Simulation summary

Q: What does r²SCAN+rVV10 give for monoclinic LuSbO4 (space group C2/c, #15)?
A: The volume is 11.8 Å³ per atom.

Task: estimate the evGW0 from r²SCAN result for α-silicon nitride (space group P31c, #159).
Answer: least direct gap by evGW0 7.28 eV
In the lab, it shows an optical gap of 5.6 eV (powder, diffuse reflectance edge).

Task: estimate the r²SCAN+U+rVV10, at 0 K, by one route result for Fe(OH)3 (space group Cc).
Answer: spontaneous polarisation 51.8 μC/cm²

Task: estimate the r2SCAN result for orthorhombic ThHfON2 (space group Pnma, #62).
Answer: volume 13.8 Å³ per atom

Q: What does PBE give for cubic BaPdSi (space group P213, #198)?
A: The net moment is 0.00 μB per atom.

Task: estimate the r²SCAN fit to orders result for monoclinic RbCr5Te4Se4 (space group C2/m, #12).
Answer: magnon bandwidth by the fit to orders 92 meV, Curie-Weiss temperature by the fit to orders 334 K and spin-wave stiffness by the fit to orders 102 meV Å²

Task: estimate the GW (G0W0 from r²SCAN) result for tetragonal ZrOSe (space group P4/nmm, #129).
Answer: theoretical band gap 1.59 eV

Task: estimate the r2SCAN result for cubic HfMnNi2 (space group Fm-3m, #225).
Answer: net moment 1.23 μB per atom

Task: estimate the r²SCAN+rVV10 result for hexagonal thorium trichloride (space group P63/mmc, #194).
Answer: density 4.32 g/cm³, energy above competing phases 205 meV/atom, cohesive energy 4.79 eV/atom and states at Fermi level 0.23 per eV per atom

Q: What does r2SCAN give for tetragonal LiBiMo2O8 (space group I-4m2, #119)?
A: The net moment is 0.00 μB per atom.

Q: What does PBE give for monoclinic AgGaSeS (space group Cc, #9)?
A: The density is 5.03 g/cm³, the energy above competing phases is 4 meV/atom and the cohesive energy is 3.19 eV/atom.

Q: What does r2SCAN give for the (111) cubic Y3Al surface (space group Pm-3m, #221)?
A: The work function is 3.49 eV.

Task: estimate the r²SCAN+rVV10 result for tetragonal SrPbBr4 (space group I41/amd, #141).
Answer: theoretical band gap 3.62 eV

Q: What does r2SCAN give for monoclinic NaMn2Br6 (space group C2, #5)?
A: The largest atomic moment is 4.28 μB, the magnetisation is 0.44 T, the size of the spin polarisation at Fermi level is 100 % and the lead of parallel spins over the best other order is 24 meV per magnetic atom.

Q: What does r²SCAN+rVV10 give for NaPt2AlO6 (space group C2/m)?
A: The shear modulus is 44 GPa and the Young's modulus is 110 GPa.

Q: What does PBE give for rhombohedral lithium orthoborate (space group R-3c, #167) (spin polarization neglected)?
A: The energy of formation is -2.18 eV per atom.